With DFT (PBEsol), we obtain for the cobalt iron boride CoFe7B4 (space group Amm2, No. 38) a lattice parameter a of 7.026 angstrom, a b-axis length of 4.152 angstrom, a lattice constant c of 7.056 angstrom, a theoretical density of 7.955 g cm⁻³, an average nearest-neighbor distance of 2.101 angstrom and a shortest Fe–X distance (X in the first shell) of 2.124 angstrom.
Calculations on VSCl (space group C2/m) (-2.4% uniaxial strain along [010]) with rev-vdW-DF2 yield a cell volume per atom of 17.9 Å3/atom.
With SOGGA, we obtain for FeIr6Cu intermetallic (space group P4/mmm, No. 123) (-3.6% uniaxial strain along [110]) (remark: doubtful) a ΔE vs. the undeformed cell of 23.87 meV atom⁻¹ and a stress along the uniaxial loading direction (positive for tension) of -20.79 GPa.
With DFT (PBEsol), we obtain for Co8InGaAl6 intermetallic (space group Fmmm, No. 69) a lattice parameter a of 5.729 angstrom, a b-axis length of 8.105 angstrom, a lattice constant c of 16.16 angstrom, a theoretical density of 7.238 g cm⁻³ and an average nearest-neighbor distance of 2.446 angstrom.
With SCAN+rVV10, we obtain for NiAgPd2Al2 (space group P3m1) (remark: doubtful: it includes the strain energy of another functional's geometry) a formation energy per atom of -0.61 eV/atom.
With r2SCAN meta-GGA, we obtain for NaCl-type NpP (remark: doubtful) an elastic stiffness c11 of 210.9 GPa, an elastic stiffness c12 of 101.9 GPa and an elastic stiffness c44 of -14.57 GPa.
Calculations on the uranium arsenide UAs (space group Pm-3m, No. 221) with DFT (PBEsol) yield an elastic stiffness c12 of 77.61 GPa, an elastic stiffness c44 of 23.15 GPa, a maximum atom-resolved spin moment of 2.167 μB, a polycrystalline Poisson's ratio ν (Hill average) of 0.369, a polycrystalline P-wave velocity of 3.499 km/s and a shear sound speed (polycrystalline) of 1.594 km/s. As measured, UAs (Fm-3m) has an ordered moment of 2.2 μB (for U).
Calculations on Sr2HfSnSe6 (space group P4mm) with HSE06 hybrid DFT yield a DOS near E_F (about ±0.2 eV) of 0.227 states/eV per atom.
Calculations on the barium magnesium uranium oxide Ba2MgUO6 (space group Fm-3m, No. 225) (+3% biaxial strain in the (111) plane, other dimensions held) with r²SCAN+SOC yield a calculated VBM–CBM gap of 1.97 eV.
With r²SCAN+D3(BJ), we obtain for C6H5NO2 (space group P-1) (at 1 GPa) (remark: doubtful: two programs disagree under rVV10) a cell volume per atom of 8.7 Å3/atom. In experiments on C6H5NO2 (P-1) at ambient pressure, the volume is 9.83 Å³/atom (293 K, diffraction).
With Stillinger-Weber (force field), we obtain for the cadmium mercury selenide CdHg4Se5 (space group I-4, No. 82) (-3% biaxial strain in the (001) plane) a cell volume per atom of 27.3 Å3/atom.
With HSE06 hybrid DFT, we obtain for Ba2YInAg2S2Se4 (space group C2/m, No. 12) (-0.75% uniaxial strain along [100]) a calculated VBM–CBM gap of 1.39 eV.